DFT results

compound  symmetry  case  method  volume [A^3/atom]  experiment
ordered Bi2SbTe2.5Se0.5  P3m1  +2% biaxial strain in the (0001) plane  SevenNet-0+D3(BJ) (machine-learned potential)  33  -
wurtzite Si0.5Ge0.5  P63mc  -1.5% uniaxial strain along [1-100]  PBEsol  21  -
ordered CoGe0.4Si0.6  C2/m  -  MACE-MPA-0 (machine-learned potential)  11  -
ordered ZnGa0.5Al1.5O4  R-3m  -  WC  10  -
ordered CdS0.5Se0.5  P4/mmm  at 8 GPa  PET-OMat-S (machine-learned potential)  20  -
Zn2Al5  C2/m  +3% biaxial strain in the (001) plane  PBE  17  -
anti-CdI2-type OTi2  -  -1.5% biaxial strain in the (0001) plane  PBE  12  -
AgGdPt2Zn2  Imm2  -1.2% biaxial strain in the (001) plane  PBE  17  -
Cu2Ge2La  I4/mmm  at 8 GPa  LDA  16  -
Cu  Fm-3m  -  GFN1-xTB (tight binding)  14  volume 11.49 Å³/atom (180 K, diffraction)
zinc-blende GaN  F-43m  -  GFN1-xTB (tight binding)  13  GaN (P63mc): volume 11.52 Å³/atom (diffraction)
NbO4Ru  Cmmm  -  MACE-MPA-0 (machine-learned potential)  12  -